r2SCAN+rVV10 predicts that tetragonal KAg2PSe4 (I-42m, no. 121) has an E_form of -0.46 eV atom⁻¹.

r2SCAN gives NiMn2Cr2Se6 (R3) a cell volume per atom of 19.2 Å3/atom.

r2SCAN+rVV10 gives CrVO4-type InPO4 a density of 4.85 g/cc and an atomization energy per atom of 5.23 eV atom⁻¹. Experiment gives it a density of 4.828 g/cm³ (orthorhombic).

PBE predicts that hexagonal TaRe2P2 (P63/mmc, no. 194) has a cell volume per atom of 14.8 Å3/atom.

r2SCAN gives orthorhombic BaCaTc2O6 (Pmc21, no. 26) a net magnetization of 0.00 μB/atom.

PBE gives orthorhombic Co5Pt13Sn2 (Cmmm, no. 65) a net magnetization of 0.35 μB/atom.

r2SCAN+rVV10 predicts that orthorhombic AgPd2Br5 (Fdd2, no. 43) (no spin) has an E_form of -0.32 eV atom⁻¹.

HSEsol gives tetragonal Cs2AgBiCl6 (P4/mmm, no. 123) a cell volume per atom of 32.0 Å3/atom. In experiments on Cs2AgBiCl6 (Fm-3m), the volume is 31.43 Å³/atom (293 K, diffraction).

HSE06 gives orthorhombic K2Se2S (Cmc21, no. 36) a calculated minimum direct band gap of 2.03 eV.

r2SCAN+rVV10 gives tetragonal CrOF (I41md, no. 109) a net magnetization of 0.00 μB/atom.

r2SCAN+rVV10 gives CsCu3TiS4 (P21/m) a net magnetization of 0.00 μB/atom.

r2SCAN predicts that orthorhombic KLaTa2O7 (Amm2, no. 38) has an E_form of -3.20 eV atom⁻¹.

r2SCAN+rVV10 gives rhombohedral ZrI2 (R-3, no. 148) a density of 5.60 g/cc, an energy above the convex hull of competing phases of 69 meV atom⁻¹ and an atomization energy per atom of 3.94 eV atom⁻¹.

r2SCAN predicts that cubic Mg4Rh7P6 (Im-3m, no. 229) has a density of 6.89 g/cc, an energy above the convex hull of competing phases of -15 meV atom⁻¹, an atomization energy per atom of 4.68 eV atom⁻¹ and an electronic DOS g(E_F) of 0.26 per eV per atom.

r2SCAN+U+rVV10 gives monoclinic Fe2TiI6 (C2/m, no. 12) an E_form of -0.63 eV atom⁻¹.

PBE gives L21 Ni2NbAl an E_form of -0.44 eV atom⁻¹.

r2SCAN gives trigonal Ta3Nb4B2C6 (P-3m1, no. 164) a density of 10.35 g/cc, an energy above the convex hull of competing phases of 23 meV atom⁻¹, an atomization energy per atom of 7.86 eV atom⁻¹ and an electronic DOS g(E_F) of 0.36 per eV per atom.

r2SCAN+U gives cryolite-type Na3VF6 a calculated minimum direct band gap of 1.90 eV.

r2SCAN+U+rVV10 predicts that triclinic CaMnO4H3 (P-1, no. 2) has a cell volume per atom of 9.2 Å3/atom.

r2SCAN predicts that orthorhombic GdHfSn (Pnma, no. 62) has a density of 9.61 g/cc, an energy above the convex hull of competing phases of 84 meV atom⁻¹, an atomization energy per atom of 5.07 eV atom⁻¹ and an electronic DOS g(E_F) of 0.69 per eV per atom.

r2SCAN gives trigonal HfZrO (P3m1, no. 156) a cell volume per atom of 15.6 Å3/atom.

rev-vdW-DF2 gives rhombohedral CaBi2Te4 (R-3m, no. 166) a density of 6.58 g/cc and an energy above the convex hull of competing phases of 25 meV atom⁻¹.

r2SCAN gives tetragonal RuPd2Be2 (I4/mmm, no. 139) a modulus of elasticity in shear of 64 GPa and a tensile modulus of 172 GPa.

r2SCAN+rVV10 predicts that tetragonal CsMg4Sb2P (P4/mmm, no. 123) has a cell volume per atom of 29.0 Å3/atom.